{"compound": "Mn1 P1 Ta4", "space_group": "No. 124", "method": "GGA-PBEsol", "formation energy from the elements [eV per atom]": -0.40}
{"compound": "Ag1 Au1 La2 O4", "space_group": "No. 3", "system": "superlattice with 2/2 periodicity", "method": "PBEsol+D3(BJ)", "m_e* [m_0]": 0.76}
{"compound": "ScNbN2", "space_group": "R3m", "method": "PET-MAD-S 1.6 (machine-learned potential)", "bulk elastic modulus [GPa]": 243}
{"compound": "Mn1 O4 W1", "space_group": "No. 63", "method": "mTASK", "remark": "not the ground state", "largest on-site spin moment [Bohr magnetons]": 4.670, "lab value": "Mn1 O4 W1 (P2/c): ordered moment 4.6 μB (for Mn, at a low temperature, by neutron powder diffraction, on a polycrystal)"}
{"compound": "Au2 Ga1 Mg1", "space_group": "No. 194", "method": "GGA-PBEsol", "volume per atom [A^3/atom]": 18.0, "lab value": "volume 17.91 Å³/atom (297 K, diffraction)"}
{"compound": "Al3 Ru2", "space_group": "No. 139", "method": "GGA-PBEsol", "volume per atom [A^3/atom]": 13.5}
{"compound": "ordered Cs1.5Rb0.5KBi", "space_group": "No. 156", "method": "OFR2", "remark": "doubtful: it includes the strain energy of another functional's geometry", "formation energy from the elements [eV per atom]": -0.43}
{"compound": "Al2 Be8 Co1 Ir1", "space_group": "No. 115", "system": "superlattice with 1/1 periodicity", "method": "GGA-PBEsol", "direction-averaged hole mass m_h (harmonic mean) [m_0]": 0.319, "Hill shear modulus [GPa]": 168.8, "VRH-averaged elastic modulus E [GPa]": 382.6, "median optical transition energy [eV]": 2.811, "ν (Hill average)": 0.133, "isotropic aggregate V_P [km s⁻¹]": 8.318}